orthorhombic bismuth(III) fluoride by HSE06@PBE => theoretical band gap 6.55 eV
monoclinic Al$_6$Te$_7$ in No. 11 by GGA-PBE => volume per atom 27.1 A^3/atom
Pt3NiSi4 in Pm, +1% biaxial strain in the (001) plane by GGA-PBEsol => density of states within about 0.2 eV of the Fermi energy 0.253 states/eV per atom, strain energy 2.486 meV per atom, average in-plane stress (σ$_{xx}$ + σ$_{yy}$)/2 (tensile > 0) 2.804 GPa
monoclinic Bi$_4$PO$_4$Cl in No. 12, -1% biaxial strain in the (001) plane by HSE06@PBE => theoretical band gap 0.93 eV
β-Si3N4 in P63/m, started as P63/m by GGA-PBE => C33 522.8 GPa, C44 99.80 GPa; vs experimental value: C33 = 600 GPa (β, whiskers), C44 = 108 GPa (β, single crystal)
LaCoO3 in R-3c by r²SCAN (remark: doubtful) => volume per atom 11.4 A^3/atom; vs experimental value: LaCoO3 (Pm-3m): volume = 11.15 Å³/atom (diffraction)
orthorhombic ordered Ga$_{0.8}$Al$_{0.2}$As$_{0.8}$Sb$_{0.2}$ in No. 44 by r²SCAN => theoretical direct band gap 0.510 eV
CuAu-I-type platinum manganese, +3% biaxial strain in the (001) plane by RPBE (remark: doubtful: the run may have ended in a false, metastable or unconverged electronic or spin state) => density of states within about 0.4 eV of the Fermi energy 0.480 states/eV per atom, largest on-site spin moment 3.546 μB; vs experimental value: unstrained MnPt (tetragonal, P4/mmm): ordered moment = 4.3 μB (for Mn, 290 K)
orthorhombic V$_5$CrO$_9$F$_3$ in No. 38 by PBE+U => largest on-site spin moment 2.940 μB
orthorhombic ordered In$_{0.8}$Ga$_{0.2}$Sb in No. 44, +1.2% uniaxial strain along [001] by r²SCAN => strain energy 0.625 meV per atom, σ (uniaxial, tension positive) 0.528 GPa
olivine-type beryllium aluminium oxide by HSE06@PBE => theoretical band gap 7.94 eV; vs experimental value: band gap = 9.0 eV (chrysoberyl, single crystal)
monoclinic Ta$_3$VO$_{10}$ in No. 6, -1% biaxial strain in the (001) plane by PBE0 => theoretical band gap 3.57 eV